Computed values

Calculations on Br substituting for O (site 2 of 2) in Ca3WO6 (R-3) (1 in 24) with DD-r2SCANH yield a calculated widest DOS gap near the Fermi level E_F of 3.363 eV, a calculated highest occupied to lowest unoccupied eigenvalue gap of 2.611 eV, a total spin moment per cell of 1 μ_B and a maximum local spin moment of 0.501 μ_B. As measured, undoped Ca3WO6 (P21/c) has a band gap of 3.6 eV (powder, diffuse reflectance).